## monoclinic CaAl2O4 (monocalcium aluminate) (P21/m), H on the O site (site 3 of 4), 6.25% H
HSE results
calculated widest band gap in the vicinity of the Fermi level: 5.418 eV
net spin magnetization integrated over the cell: 1 Bohr magnetons
largest on-site spin moment: 0.083 Bohr magnetons

## monoclinic ZnBi2F8 (C2/m)
HSE results
calculated widest band gap in the vicinity of the Fermi level: 6.201 eV
calculated ε(lowest unoccupied) − ε(highest occupied): 6.201 eV

## ringwoodite (magnesium orthosilicate), C on the O site, 1 in 32
HSE results
calculated widest band gap in the vicinity of the Fermi level: 3.849 eV
calculated ε(lowest unoccupied) − ε(highest occupied): 3.849 eV
net spin magnetization integrated over the cell: 2 Bohr magnetons
largest on-site spin moment: 1.017 Bohr magnetons
lab value: undoped Mg2SiO4 (Pnma): optical gap 8.4 eV (optical absorption and reflectivity)

## triclinic Ca2Ru3O8 (P1)
HSE results
calculated widest band gap in the vicinity of the Fermi level: 1.381 eV
calculated ε(lowest unoccupied) − ε(highest occupied): 1.381 eV
largest on-site spin moment: 1.297 Bohr magnetons

## cubic indium(III) oxide
PBE0 results
calculated widest band gap in the vicinity of the Fermi level: 3.336 eV
calculated ε(lowest unoccupied) − ε(highest occupied): 3.336 eV
lab value: optical gap 3.75 eV (undoped)

## BaTa2As2O11 (R-3m), Ge substituting for As, 25% Ge
HSE results
calculated widest band gap in the vicinity of the Fermi level: 3.668 eV
calculated ε(lowest unoccupied) − ε(highest occupied): 0.000 eV
net spin magnetization integrated over the cell: 1 Bohr magnetons

## K2CaSnO4 (P2/m)
r²SCANh results
calculated widest band gap in the vicinity of the Fermi level: 3.526 eV
calculated ε(lowest unoccupied) − ε(highest occupied): 3.526 eV

## cubic Ra2MgMoO6 (Fm-3m), neutral missing Ra atom, 30-atom cell
HSE results
remark: doubtful
calculated widest band gap in the vicinity of the Fermi level: 1.923 eV

## monoclinic Fe2P2O7 (iron(II) pyrophosphate) (C2/m)
SCAN0 results
remark: doubtful
calculated widest band gap in the vicinity of the Fermi level: 5.252 eV

## tetragonal WO3 (tungsten(VI) oxide) (P-421m), Bi on the W site, 1 in 8
HSE results
calculated widest band gap in the vicinity of the Fermi level: 2.634 eV
calculated ε(lowest unoccupied) − ε(highest occupied): 0.000 eV
lab value: undoped WO3 (phase not stated): band gap 2.6 eV (direct)

## ZrSe2I2, two-dimensional (2D) nanosheet
HSE12s results
calculated widest band gap in the vicinity of the Fermi level: 2.152 eV
calculated ε(lowest unoccupied) − ε(highest occupied): 2.152 eV

## wolframite-type scandium niobate (P2/c)
M06-2X results
calculated widest band gap in the vicinity of the Fermi level: 8.585 eV
calculated ε(lowest unoccupied) − ε(highest occupied): 8.585 eV
lab value: optical gap 4.8 eV (from a fit with excitons, not a Tauc plot, at room temperature, by diffuse reflectance, on a powder)

## triclinic In2Ga5P3Sb4 (P1), Si on the Ga site (site 3 of 5), 1 in 15
HSE results
calculated widest band gap in the vicinity of the Fermi level: 0.471 eV
calculated ε(lowest unoccupied) − ε(highest occupied): 0.000 eV

## scheelite-type yttrium orthovanadate, Lu on the Y site, 1 in 8
GGA-PBEsol results
calculated widest band gap in the vicinity of the Fermi level: 2.739 eV
calculated ε(lowest unoccupied) − ε(highest occupied): 2.739 eV
lab value: undoped YVO4 (I41/amd): band gap 3.8 eV

## TeSO4 (Cc), F substituting for O (site 2 of 4), 1 in 16
MS0 results
calculated widest band gap in the vicinity of the Fermi level: 1.501 eV
calculated ε(lowest unoccupied) − ε(highest occupied): 1.501 eV

## Sn3O4 (Pbam), neutral Sn vacancy (6-fold site), 42-atom cell
TASK results
calculated widest band gap in the vicinity of the Fermi level: 1.573 eV
calculated ε(lowest unoccupied) − ε(highest occupied): 0.027 eV
lab value: undoped Sn3O4 (phase not stated): optical gap 2.73 eV (microwave-hydrothermal flower-like microspheres)